Simulation summary

B2 ZrRu (Pm-3m), -1.5% biaxial strain in the (001) plane; DFT (r2SCAN) (remark: doubtful); Fermi velocity averaged over the Fermi surface: 6.821 10⁵ m/s
LaH3 (Fm-3m); PET-OMat-S (machine-learned potential); mean atomic volume: 10.8 Å^3/atom
L12 AuAg3 (Pm-3m); DFT (r2SCAN); density of states N(E) averaged over approximately E_F ± 0.2 eV: 0.288 states/eV per atom
defect chalcopyrite CdAl2S4 (I-4); DFT (PBEsol); bulk modulus: 41 GPa [measured: bulk modulus 44.6 GPa (defect chalcopyrite, second-order Birch-Murnaghan fit, high-pressure X-ray diffraction)]
B3 AlP; PET-MAD-S 1.6 (machine-learned potential); mean atomic volume: 20.5 Å^3/atom
SrSe (Fm-3m), on the lattice of BaSe; DFT (PBE); m_e*: 0.20 m_0
ZnGa2 (Fm-3m); DFT (r2SCAN) (remark: doubtful); Fermi velocity averaged over the Fermi surface: 13.34 10⁵ m/s
HfTiC (R3m); DFT (PBEsol); density of states N(E) averaged over approximately E_F ± 0.2 eV: 0.575 states/eV per atom; Fermi velocity averaged over the Fermi surface: 3.266 10⁵ m/s
RhPtRuAl3 (P4mm); PET-OMat-S (machine-learned potential); bulk modulus: 190 GPa
D022 VAl3 (I4/mmm), -1.6% uniaxial strain along [110]; DFT (LDA); Fermi velocity averaged over the Fermi surface: 2.141 10⁵ m/s
monoclinic Ga2S3 (Cc); DFT (PBE); mean atomic volume: 23.1 Å^3/atom [measured: volume 21.34 Å³/atom (294 K, diffraction)]
CdTe, +1% biaxial strain parallel to (001); PET-OMAD-S+D3(BJ) (machine-learned potential); mean atomic volume: 33.1 Å^3/atom [measured: unstrained CdTe (F-43m): volume 34.01 Å³/atom (diffraction)]
rutile GeO2, -0.5% biaxial strain parallel to (001); PBEsol on HSE06 bands+SOC; mean mobility of electrons over crystal directions at room temperature: 402.6 cm² V⁻¹ s⁻¹; electron mobility (strain-plane average, 300 K): 351.6 cm² V⁻¹ s⁻¹; electron mobility perpendicular to the strained plane at room temperature: 504.7 cm² V⁻¹ s⁻¹
Föppl-structure LiO, P = 4.5 GPa; PET-MAD-S 1.6+D3(BJ) (machine-learned potential); directionally averaged lattice thermal conductivity κ_L at room temperature: 12.92 W m⁻¹ K⁻¹; 300 K lattice thermal conductivity (LTC) transverse to the c axis: 14.55 W m⁻¹ K⁻¹; c-axis component of the lattice thermal conductivity tensor at room temperature: 9.650 W m⁻¹ K⁻¹; orientation-averaged phonon thermal conductivity at room temperature for isotopically pure material: 13.15 W m⁻¹ K⁻¹
Re3Ga (Pm-3n); DFT (r2SCAN); density of states N(E) averaged over approximately E_F ± 0.2 eV: 0.709 states/eV per atom
zinc-blende GaP (F-43m), -1.6% biaxial strain in the (001) plane; PET-OMAD-S (machine-learned potential); mean atomic volume: 19.8 Å^3/atom [measured: unstrained GaP (F-43m): volume 20.24 Å³/atom (diffraction)]
Ti2InN MAX phase; DFT (PBE); density of states N(E) averaged over approximately E_F ± 0.2 eV: 0.568 states/eV per atom
BaHgO2 (R-3m); DFT (LDA); mean atomic volume: 21.9 Å^3/atom [measured: BaHgO2 (P6322): volume 20.59 Å³/atom (diffraction)]
YAlN2 (P3m1); DFT (PBEsol); a-axis length: 3.459 Å; cell parameter along the c axis: 5.436 Å; ρ_calc: 4.241 g/cm^3; mean nearest-neighbour distance: 1.977 Å; smallest first-neighbour distance of nitrogen: 1.857 Å; distance from nitrogen to the furthest atom in its first coordination sphere: 2.055 Å
GaAl2P2As (I-4m2); PET-OMat-S+D3(BJ) (machine-learned potential); mean atomic volume: 21.0 Å^3/atom
InI (Cmcm); DFT (PBEsol); G_H: 11.30 GPa; Hill-averaged Young's modulus: 28.81 GPa; Poisson's ratio (Voigt–Reuss–Hill average): 0.275; polycrystalline longitudinal sound velocity: 2.502 km/s; transverse sound velocity v_t of the polycrystalline aggregate: 1.394 km/s
LiTiO2 (P-3m1); DFT (PBEsol); mean atomic volume: 9.0 Å^3/atom
pyrite FeS2 (Pa-3), at 20 GPa; PET-OMAD-S (machine-learned potential); polycrystalline longitudinal sound velocity: 9.013 km/s; transverse sound velocity v_t of the polycrystalline aggregate: 5.248 km/s; Debye temperature from elastic constants: 770.0 K [measured: FeS2 (Pa-3) at ambient pressure: longitudinal speed of sound 7.865 km/s (295 K, Voigt-Reuss-Hill average of measured elastic constants), Debye temperature 645 K (from Debye-type fit to thermal expansion); FeS2 (pyrite, Pa-3) at ambient pressure: transverse speed of sound 5.45 km/s]
HfPtSi (F-43m); DFT (PBEsol); bulk modulus: 174 GPa